DFT results

With hybrid DFT (HSE06), we obtain for Cs2SnO2 (P21/c, no. 14) a calculated lowest direct bandgap of 2.81 eV. With hybrid DFT (HSE06), we obtain for RbGeCl3 (P21/m, no. 11) a calculated lowest direct bandgap of 4.63 eV. Experiment gives RbGeCl3 (P21/m) an optical gap of 3.9 eV (powder, UV-visible absorption edge). Calculations on CrVO4-type AlPO4 with hybrid DFT (HSE06) yield a calculated lowest direct bandgap of 7.37 eV. With PBE0, we obtain for Sc3AlO6 (R-3) a calculated lowest direct bandgap of 7.12 eV and a D_calc of 3.91 g/cc. Calculations on GaAlS3 (R-3m) with HSE06+D3 yield a calculated lowest direct bandgap of 2.97 eV, a D_calc of 3.34 g/cc and a signed distance to the hull of all other phases (positive above) of 29 meV/atom. With hybrid DFT (HSE06), we obtain for Li3TcO5 (P21/m, no. 11) a calculated lowest direct bandgap of 2.96 eV. With DFT (r2SCAN), we obtain for BaPaF7 (P21/m) a calculated lowest direct bandgap of 5.05 eV. With hybrid DFT (HSE06), we obtain for ZnNiF6 (P-31c, no. 163) a calculated lowest direct bandgap of 4.16 eV. With HSE06+D3, we obtain for PbMg(BO3)2 (R-3, no. 148) a calculated lowest direct bandgap of 4.21 eV, a D_calc of 5.87 g/cc and a signed distance to the hull of all other phases (positive above) of -5 meV/atom. Calculations on CsSb4O6I (P6/mmm, no. 191) with HSE06+D3 yield a calculated lowest direct bandgap of 3.51 eV and a D_calc of 5.15 g/cc. Calculations on HgAl2Te4 (I-4) with hybrid DFT (HSE06) yield a calculated lowest direct bandgap of 1.96 eV. With hybrid DFT (HSE06), we obtain for AuAl5S8 (F-43m, no. 216) a calculated lowest direct bandgap of 2.17 eV. Calculations on Rb2Li3GaO4 (Ibam, no. 72) with hybrid DFT (HSE06) yield a calculated lowest direct bandgap of 5.45 eV. With DFT-PBEsol, we obtain for PbHfO3 (Pbam) a calculated lowest direct bandgap of 2.63 eV. Measurements on it find a band gap of 3.4 eV (perovskite, optical measurement). Calculations on Th3O4Se2 (I4/mmm) with hybrid DFT (HSE06) yield a calculated lowest direct bandgap of 2.03 eV. With hybrid DFT (HSE06), we obtain for Li2P2S6 (C2/m, no. 12) a calculated lowest direct bandgap of 3.22 eV. Calculations on K2PdH4 (I4/mmm, no. 139) with hybrid DFT (HSE06) yield a calculated lowest direct bandgap of 3.93 eV. With hybrid DFT (HSE06), we obtain for CsICl2 (R-3m, no. 166) a calculated lowest direct bandgap of 3.58 eV. With hybrid DFT (HSE06), we obtain for ZnAsO2Cl (P4mm, no. 99) a calculated lowest direct bandgap of 3.50 eV. With hybrid DFT (HSE06), we obtain for NaMgAs (P4/nmm, no. 129) a calculated lowest direct bandgap of 1.83 eV. With hybrid DFT (HSE06), we obtain for RbSmO2 (R-3m, no. 166) (remark: 4f levels left out) a calculated lowest direct bandgap of 5.02 eV. With r2SCAN+rVV10, we obtain for KLaAsCl (P4/mmm, no. 123) a calculated lowest direct bandgap of 0.44 eV. With hybrid DFT (HSE06), we obtain for tetrarooseveltite (BiAsO4) a calculated lowest direct bandgap of 4.58 eV. With hybrid DFT (HSE06), we obtain for TaS2Cl2 (C2/m) a calculated lowest direct bandgap of 2.21 eV. With hybrid DFT (HSE06), we obtain for RbBiF6 (R-3, no. 148) a calculated lowest direct bandgap of 5.41 eV. Calculations on GeSi3O8 (P3221) with hybrid DFT (HSE06) yield a calculated lowest direct bandgap of 7.03 eV. Calculations on wolframite-type ScTaO4 with hybrid DFT (HSE06) yield a calculated lowest direct bandgap of 5.81 eV. Calculations on Na2SnTeO6 (R3) with r2SCAN+rVV10 yield a calculated lowest direct bandgap of 3.48 eV. With hybrid DFT (HSE06), we obtain for TlAlI4 (P21/m) a calculated lowest direct bandgap of 3.70 eV. With hybrid DFT (HSE06), we obtain for KSi3P3 (Pmn21) a calculated lowest direct bandgap of 1.78 eV. With DFT (r2SCAN), we obtain for SrAl2GeO6 (P21, no. 4) a calculated lowest direct bandgap of 4.72 eV. Calculations on TlGeCl2F (P21/m, no. 11) with hybrid DFT (HSE06) yield a calculated lowest direct bandgap of 3.79 eV.